[HSE06 hybrid DFT] TlPb₅Sn₂S₄Se₄ (space group P1̄), far pair: computed maximum gap around the Fermi energy = 0.367 eV, computed energy gap between occupied and unoccupied states = 0.000 eV
[HSE06 hybrid DFT] BaSr₂Ag₃O₆ (barium strontium silver oxide) (space group C2/m): aggregate shear-wave velocity VS = 2.750 km/s, θD^el = 365.9 K
[SevenNet-0+D3(BJ) (machine-learned potential)] K₃NaO₂ (potassium sodium oxide) (space group P3̄m1) (remark: doubtful: it relaxed to a cell whose proportions differ from the given one's by over 8%): formation energy = -1.12 eV atom⁻¹
[r2SCAN meta-GGA] Cs2Ge3Te5 (space group C2/m), (010) surface, 4.3 Å film: E_vac − E_CBM = 3.60 eV
[MS-B86bl] Cu₂Ga₂SeTe₃ (space group C2), Hg_Ga, 1 in 8 (remark: doubtful: it includes the strain energy of another functional's geometry): ΔE_sub = 0.68 eV
[M06-HF] Si2CN4 (space group Pc): computed maximum gap around the Fermi energy = 10.63 eV, computed energy gap between occupied and unoccupied states = 10.63 eV
[r2SCAN+D3(BJ)] Ta₂PdSe₆ (tantalum palladium selenide) (space group C2/m): a = 12.56 Å, unit-cell parameter b = 3.383 Å, unit-cell edge length c = 10.48 Å [measured: a = 12.418, b = 3.369, c = 10.395 Å (layered monoclinic, single crystal, 100 K, synchrotron single-crystal XRD, on the paper's own axes)]
[r2SCAN meta-GGA] intermetallic PtPd₂Au(112̄0) slab (space group C2/m), 5.6 Å film: work function φ = 5.20 eV